C4H10O3Se3 (space group #1)
functional: r²SCAN+D4
cell volume per atom: 12 Å3/atom

ScHfSe4 (space group P2/m)
functional: r²SCAN+rVV10
cell volume per atom: 25 Å3/atom

silicon dicarbodiimide (space group #118)
functional: DFT-PBE
cell volume per atom: 20 Å3/atom

NaAlS2 (space group I-42d)
functional: DFT-HSE06
cell volume per atom: 23 Å3/atom

Rb2LiTlF6 (space group #225)
functional: PBE0
cell volume per atom: 16 Å3/atom

Pd3Pt (space group #139)
functional: DFT-r2SCAN
cell volume per atom: 15 Å3/atom

CoNi3 (space group #62)
functional: DFT-r2SCAN
cell volume per atom: 11 Å3/atom

calcium lanthanum sulphide (space group #122)
functional: DFT-PBE
cell volume per atom: 24 Å3/atom

Cs2CuInBr6 (space group #139)
functional: HSEsol
cell volume per atom: 31 Å3/atom

dilead trioxide (space group #182)
functional: DFT-r2SCAN
cell volume per atom: 18 Å3/atom
measured: Pb2O3 (P21/c): volume = 15.28 Å³/atom (diffraction)

Nb2IrB2 (space group #58)
functional: DFT-PBE
cell volume per atom: 12 Å3/atom

Ca2Fe2O5 (space group C2/c)
functional: r²SCAN+U
cell volume per atom: 12 Å3/atom
measured: Ca2Fe2O5 (Pnma): volume = 12.46 Å³/atom (300 K, diffraction)

LaAg4Sb2 (space group #166), non-spin-polarized
functional: DFT-r2SCAN
cell volume per atom: 23 Å3/atom

Li4BO2I3 (space group #8)
functional: DFT-PBE
cell volume per atom: 25 Å3/atom

CrAs2O7 (space group #1)
functional: r²SCAN+U
cell volume per atom: 12 Å3/atom

LiMn4GaAs4 (space group #121)
functional: DFT-r2SCAN
cell volume per atom: 21 Å3/atom

Tl2PdF6 (space group #164)
functional: DFT-r2SCAN
cell volume per atom: 16 Å3/atom

kappa-phase Hf9Mo4Ni
functional: DFT-r2SCAN
cell volume per atom: 20 Å3/atom

HfReSi (space group P-62m)
functional: DFT-PBE
cell volume per atom: 16 Å3/atom

GdFe4Zn2Al6 (space group #71)
functional: DFT-r2SCAN
cell volume per atom: 15 Å3/atom

NbCoGeH (space group #129)
functional: DFT-r2SCAN
cell volume per atom: 11 Å3/atom

LiCoSbO4 (space group #157)
functional: r²SCAN+U
cell volume per atom: 12 Å3/atom

NaZr2VF11 (space group #12)
functional: DFT-r2SCAN
cell volume per atom: 14 Å3/atom

Sr2HgS3 (space group #63)
functional: DFT-r2SCAN
cell volume per atom: 28 Å3/atom

Ca2Ge2Si (space group #141)
functional: DFT-r2SCAN
cell volume per atom: 23 Å3/atom

K2SiP2 (space group #72)
functional: DFT-PBE
cell volume per atom: 28 Å3/atom

MnNiCu (space group #99)
functional: DFT-r2SCAN
cell volume per atom: 12 Å3/atom

ReMn2CuH6 (space group #225)
functional: r²SCAN+rVV10
cell volume per atom: 8 Å3/atom

Mg3Ni2F12 (space group #65)
functional: r²SCAN+U
cell volume per atom: 11 Å3/atom

RuB2 (space group Pmmn)
functional: DFT-r2SCAN
cell volume per atom: 9 Å3/atom
measured: volume = 8.97 Å³/atom (diffraction)

Yb2InTaO6 (space group #146)
functional: r²SCAN+U
cell volume per atom: 13 Å3/atom

FeOsO4 (space group #13)
functional: r²SCAN+U
cell volume per atom: 11 Å3/atom